First-principles data

Formula & Space group & experimental value & Method & Remark & Result \\
\hline
Y2O3 & R-3 & Y2O3 (bixbyite, Ia-3): band gap = 5.5 eV & HSE06 & - & calculated band gap 5.7 eV \\
rhombohedral PbTi$_{2}$GeO$_{6}$ & #146 & - & r²SCAN & without LO-TO splitting & highest zone-center phonon frequency 703 cm⁻¹ \\
monoclinic KNa$_{8}$V$_{3}$O$_{3}$S$_{9}$ & #4 & - & GGA-PBEsol & - & formation energy -1.4 eV per atom \\
orthorhombic BiSbS$_{3}$ & #62 & - & r2SCAN+rVV10 & - & formation energy -0.4 eV per atom \\
ZrGe2O6 & P42/mnm & - & r²SCAN & - & formation energy -2.3 eV per atom \\
monoclinic Zr(TeO$_{3}$)$_{2}$ & #14 & - & r2SCAN+rVV10 & - & volume 17 Å³ per atom \\
BaAu2O4 & I41/a & volume = 15.14 Å³/atom (diffraction) & r2SCANh & - & volume 15 Å³ per atom \\
hexagonal KSmO$_{2}$ & #194 & - & r2SCAN+rVV10 & - & highest vibration at Γ, without the longitudinal shift 481 cm⁻¹; frequency of the strongest infrared line 241 cm⁻¹; share of the strongest infrared line in the strength of all 78 %; strength of the strongest infrared line 2045 km/mol per formula unit; strength per volume of all the infrared lines 38.70 km/mol per Å³ \\
triclinic Bi$_{3}$NbO$_{7}$ & #2 & - & r2SCANh & - & calculated least direct gap 3.75 eV; calculated band gap with spin-orbit coupling 3.22 eV; density 8.47 g/cm³; energy above competing phases -1 meV/atom \\
cubic LiVRuSi & #216 & - & r²SCAN & - & mean linear thermal expansion at 300 K in the full quasi-harmonic approximation by r2SCAN 8.0 10⁻⁶/K; share of the positive part of the expansion at 300 K that modes with a negative Grüneisen parameter cancel, by r2SCAN 0.00 % \\
ZnPt3O7 & R-3 & - & r²SCAN & - & formation energy -0.8 eV per atom \\
BaWO3F2 & Pm & - & r²SCAN & - & formation energy -3.1 eV per atom \\